Calculated properties

Tl3PO4 in P63, (10-10) slab, outermost layer Tl, subsurface O
functional: r2SCAN meta-GGA
change in distance of the outermost Tl atoms from the slab midplane on relaxation: -0.09 Å

InTe in P-6m2
functional: r²SCAN+rVV10
monolayer electron affinity: 3.73 eV
layer height h from lowest to highest nucleus: 5.55 Å
strain ε of the layer when freed from the bulk: -0.3 %
interlayer spacing in the crystal: 8.89 Å
shortest interlayer contact: 4.17 Å

Sr2PO3N in Pnma, H interstitial
functional: HSE06 hybrid DFT
(+1/-1) CTL above the VBM: 3.44 eV
(+1/-1) CTL below the CBM: 1.81 eV

Mg5(BO3)3F in Pnma, F on O's site, site 8d at 0.01 0.14 0.81
functional: DD-RSH-CAM
(+1/-1) CTL above the VBM: 6.98 eV
(+1/-1) CTL below the CBM: 2.87 eV

BaV2O6 in C222
functional: r2SCAN meta-GGA
formation energy per atom: -2.84 eV atom⁻¹
lab value: formation enthalpy = -2280 kJ/mol, or -2.63 eV/atom (298 K, thermochemical tables)

Sr3In2P4 in Pnnm, antisite In on the Sr sublattice, site 2a at 0 0 0
functional: DD-RSH-CAM
remark: further charges may be stable
(+1/0) CTL above the VBM: 1.07 eV
(+1/0) CTL below the CBM: 0.37 eV
(0/-1) CTL above the VBM: 1.26 eV
(0/-1) CTL below the CBM: 0.18 eV

FeSi64 in P-43m, (100) slab, outermost layer Si (out of 8 Si), subsurface 8 Si, 8 Si, 8 Si, 8 Si, 8 Si and 8 Si
functional: r2SCAN meta-GGA
work function: 4.94 eV

BaSrCu2O4 in Amm2, (001) slab, outermost layer O, subsurface Sr, from the bulk band edges
functional: r2SCAN meta-GGA
EA: 2.24 eV

Dy2Cu(SO4)2(TeO3)2 in P-1, (001) surface, ending in Dy over O
functional: r2SCAN meta-GGA
change in distance of the outermost Dy atoms from the slab midplane on relaxation: -0.48 Å

KNa2O(OH) in I4mm, F substitutional on O, site 2a at 0 0 0.36, in the growth that favours it most
functional: r²SCAN with HSE06 band edges
energy of formation for net charge +1 with the electron chemical potential at the VBM: -1.89 eV
energy of formation for net charge -1 with the electron chemical potential at the VBM: 5.42 eV

Na3Cd2AsO6 in C2/m, Si substitutional on As
functional: HSE06 hybrid DFT
(0/-1) CTL above the VBM: 0.99 eV
(0/-1) CTL below the CBM: 1.98 eV

Cs2Ba3Cu2Sb2S10 in C2/m, Cs monovacancy, in the growth that favours it most
functional: r²SCAN+rVV10 with HSE06 band edges
remark: further charges may be stable
energy of formation for net charge -1 with the electron chemical potential at the VBM: 1.34 eV

NaCl-type LaN, (100) slab, outermost layer LaN, subsurface LaN, from the bulk band edges
functional: HSE06 hybrid DFT
EA: 2.43 eV

kesterite Cu2BeSnSe4, (102) slab, outermost layer 2 Se, subsurface Cu2BeSnSe, from the bulk band edges
functional: HSE06 hybrid DFT
ionization potential: 5.77 eV

Pr6N3S4Br in Pnma, (101) slab, outermost layer Pr, subsurface Pr2NS2Br
functional: r2SCAN meta-GGA
remark: 4f levels left out
tensile surface stress τ averaged over in-plane directions: 0.6 N/m

LiMg4Os2H13 in P63/mmc, (10-11) surface, ending in MgH over MgH3, from the bulk band edges
functional: r2SCAN meta-GGA
ionization potential: 5.29 eV